Formula	Symmetry	System	measured	Theory	Computed largest gap near EF [eV]	Computed gap between the highest occupied and lowest unoccupied levels [eV]
hexagonal WSSe	#187	neutral missing S atom (site 2 of 2), supercell size: 48 atoms	WSSe (P3m1): optical gap = 1.84 eV (film, 1 layer, photoluminescence band centre)	GGA-PBE	0.303	0.303
SbSBr	Pnma	Cl substituting for Br, 1 in 8	undoped SbSBr (Pnma): band gap = 2.2 eV (single crystal, photoconductivity spectrum)	DFT-LDA	1.487	1.487